r2SCAN+rVV10 run on AuIn (Cmcm) finished: cell volume per atom = 20.6 Å³ per atom
r²SCAN run on Ba2CuO3 (Immm) finished: mass per unit volume = 6.28 g/cm^3, energy relative to competing phases = -26 meV atom⁻¹, atomization energy per atom = 4.94 eV/atom
r2SCAN+rVV10 run on hexahydroborite (Ca[B(OH)4]2·2H2O) finished: cell volume per atom = 7.8 Å³ per atom; vs measured: volume 8.27 Å³/atom (diffraction)
VASP (PBEsol with hybrid band edges) run on solid solution of 30 mol% AlSb in GaSb, Zn-doped at a level of 10^19.38 cm⁻³, grown under hydrogen (10^−1 bar, 400 °C, anion share 1) and thermally annealed at 400 °C (remark: in holes, at the solubility limit) finished: log₁₀ of the upper limit on doping in cm⁻³ = 19.96
r2SCAN+rVV10 run on Li4Sc5Po6Te4 (P-3m1) finished: magnetic moment = 0.00 μ_B/atom
PBE run on RbTh4As5 (R-3m) finished: magnetic moment = 0.00 μ_B/atom
HSE06 run on Ca3Bi2Cl12 (P312) finished: calculated minimum direct band gap = 4.88 eV
r²SCAN run on monazite-type bismuth orthophosphate finished: self-trapping energy for holes = 0.67 eV, depth of the in-gap state of the self-trapped hole = 2.01 eV